Simulation summary

Q: What does LAK give for PtPdSi in F-43m?
A: The mean density of states in a window of roughly ±0.2 eV centred on EF is 0.450 states/eV per atom and the average vF is 6.872 10⁵ m/s.

Q: What does r2SCAN+SOC give for ScTiB₄ in Immm, orthorhombic?
A: The mean density of states in a window of roughly ±0.2 eV centred on EF is 0.216 states/eV per atom.

Q: What does DFT-LDA give for Ta₃Ag in Pm3̄n, cubic?
A: The mean density of states in a window of roughly ±0.2 eV centred on EF is 1.379 states/eV per atom.

Q: What does OFR2 give for Hf₃CO₂ in Immm, orthorhombic (using the Hf₃CN₂ cell parameters)?
A: The mean density of states in a window of roughly ±0.2 eV centred on EF is 0.325 states/eV per atom.

Task: estimate the DFT-LDA result for Cd₄SnTe₅ in R3̄m, rhombohedral.
Answer: mean density of states in a window of roughly ±0.2 eV centred on EF 0.234 states/eV per atom

Q: What does r²SCAN give for Al3Si in Pm-3m (on the lattice of Al3Ge) (remark: doubtful)?
A: The mean density of states in a window of roughly ±0.2 eV centred on EF is 0.434 states/eV per atom and the average vF is 10.42 10⁵ m/s.

Q: What does HSE give for Rh₇Ga in Fm3̄m, cubic (using the Co₇Ga cell parameters) (remark: doubtful)?
A: The mean density of states in a window of roughly ±0.2 eV centred on EF is 0.453 states/eV per atom.

Task: estimate the HISS result for Be₂Ta in P6/mmm, hexagonal.
Answer: mean density of states in a window of roughly ±0.2 eV centred on EF 0.229 states/eV per atom and average vF 7.378 10⁵ m/s

Task: estimate the r2SCAN+SOC result for MoPt in Pmma, orthorhombic.
Answer: mean density of states in a window of roughly ±0.2 eV centred on EF 0.672 states/eV per atom and average vF 3.779 10⁵ m/s

Task: estimate the r2SCAN+rVV10 result for Co4N in Pm-3m (-1.5% biaxial strain in the (111) plane).
Answer: mean density of states in a window of roughly ±0.2 eV centred on EF 0.829 states/eV per atom, spin polarization near the Fermi level -75.32 %, maximum local spin moment 2.101 μ_B, E_strained − E_unstrained 2.574 meV/atom and avg. in-plane stress (+ = tension) -4.373 GPa
As measured, Co4N (Pm-3m) has an ordered moment of 1.75 μB (film, for Co, 17 K, polarised neutron reflectivity at 0.5 T).

Task: estimate the GGA-PBEsol result for PtCu2Al in P4/mmm.
Answer: mean density of states in a window of roughly ±0.2 eV centred on EF 0.396 states/eV per atom, average vF 6.522 10⁵ m/s, modulus of rigidity (Hill average) 66.57 GPa, E_Hill 178.5 GPa, C11 243.9 GPa and C12 176.4 GPa

Task: estimate the SG4 result for RuNiCuAl3 in Amm2.
Answer: mean density of states in a window of roughly ±0.2 eV centred on EF 0.530 states/eV per atom

Task: estimate the r2SCAN+rVV10 result for YSi₂ in P6/mmm, hexagonal (+2.4% axial strain in the [11̄00] direction).
Answer: mean density of states in a window of roughly ±0.2 eV centred on EF 0.503 states/eV per atom, average vF 7.400 10⁵ m/s and uniaxial tensile stress (negative in compression) -2.010 GPa

Q: What does rVV10+SOC give for NbSe2 in R-3m?
A: The mean density of states in a window of roughly ±0.2 eV centred on EF is 0.666 states/eV per atom.

Q: What does PBEsol+SOC give for W₂SiP in P4mm, tetragonal?
A: The mean density of states in a window of roughly ±0.2 eV centred on EF is 0.283 states/eV per atom and the average vF is 5.959 10⁵ m/s.

Q: What does rVV10 give for VWS₂Se₂ in Cm, monoclinic (using the MoWS₂Se₂ cell parameters)?
A: The mean density of states in a window of roughly ±0.2 eV centred on EF is 0.573 states/eV per atom.

Q: What does r2SCAN+rVV10 give for MgFe₂SiP in I4mm, tetragonal?
A: The mean density of states in a window of roughly ±0.2 eV centred on EF is 0.712 states/eV per atom.

Q: What does HSE give for W₂Ru₅Ir in Amm2, orthorhombic?
A: The mean density of states in a window of roughly ±0.2 eV centred on EF is 0.613 states/eV per atom.

Q: What does MS0 give for PtCu in P4/nmm, tetragonal?
A: The mean density of states in a window of roughly ±0.2 eV centred on EF is 0.843 states/eV per atom and the average vF is 4.123 10⁵ m/s.

Q: What does HSE give for AlBiS2 in P2/c?
A: The mean density of states in a window of roughly ±0.2 eV centred on EF is 0.086 states/eV per atom.

Task: estimate the GGA-PBEsol result for Co2HfSi2 in I4/mmm (+1.2% shear strain between [100] and [001]).
Answer: mean density of states in a window of roughly ±0.2 eV centred on EF 0.506 states/eV per atom, E_strained − E_unstrained 0.705 meV/atom and σ_shear 1.452 GPa

Q: What does HSEsol give for Ru2Ge in Fm-3m?
A: The mean density of states in a window of roughly ±0.2 eV centred on EF is 0.886 states/eV per atom and the average vF is 6.760 10⁵ m/s.

Task: estimate the GGA-PBEsol result for NiCu2 in P-3m1 (+2.25% uniaxial strain along [11-20]).
Answer: mean density of states in a window of roughly ±0.2 eV centred on EF 0.600 states/eV per atom, average vF 4.710 10⁵ m/s, E_strained − E_unstrained 3.607 meV/atom and uniaxial tensile stress (negative in compression) 4.255 GPa

Task: estimate the r²SCAN result for Zr2AlC in R3m (on the lattice of Ti2AlC).
Answer: mean density of states in a window of roughly ±0.2 eV centred on EF 0.606 states/eV per atom and average vF 3.324 10⁵ m/s